Calculated properties

Compound; System; Theory; Lattice constant a [Å]; Lattice constant b [Å]; Lattice constant c [Å]; Density [g/cm³]; Mean distance to the nearest neighbour [Å]; Shortest distance from Bi to its first shell of neighbours [Å]; expt.
orthorhombic bismuth trisulfide; -0.8% uniaxial strain along [001]; r2SCAN+D3(BJ); 11.38; 3.989; 10.98; 6.845; 2.656; 2.610; "Bi2S3 (Pnma): a = 11.345, b = 3.994, c = 11.193 Å (diffraction, on the paper's own axes); unstrained Bi2S3 (bismuthinite, Pnma): density 6.78 g/cm³ (natural mineral)"